DFT results

| formula | symmetry | theory | remark | magnetic moment [μB per atom] | experimental value |
|---|---|---|---|---|---|
| C15 LaRh2 | Fd-3m | optB88-vdW | - | 0.00 | - |
| GGG (Gd3Ga5O12) | - | r2SCAN+rVV10 | in its own antiferromagnetic order | 0.00 | - |
| Nb | - | rev-vdW-DF2 | - | 0.00 | - |
| V | Im-3m | LDA | - | 0.00 | - |
| GdFeO3 | Pnma | PBEsol | in its own antiferromagnetic order | 0.00 | saturation moment per atom 0.0098 μB (orthoferrite, in a saturating field, weak ferromagnetic moment of canted antiferromagnet) |
| Cr2SiO4 | Fddd | r2SCAN+U | in its own antiferromagnetic order | 0.00 | - |
| Ru2VGe | Fm-3m | PBE0 | in its own antiferromagnetic order | 0.00 | - |
| rhombohedral NiS | - | BLYP | - | 0.00 | - |
| Pb2MnO4 | P-421c | revPBE | in its own antiferromagnetic order | 0.00 | - |
| Ni | - | vdW-DF3-opt2 | - | 0.64 | saturation moment per atom 0.604 μB (fcc) |
| β-FeB | Pnma | optB86b-vdW | - | 0.57 | saturation moment per atom 0.549 μB (powder, magnetometry) |
| Co3O4 | Fd-3m | PBE0 | in its own antiferromagnetic order | 0.00 | - |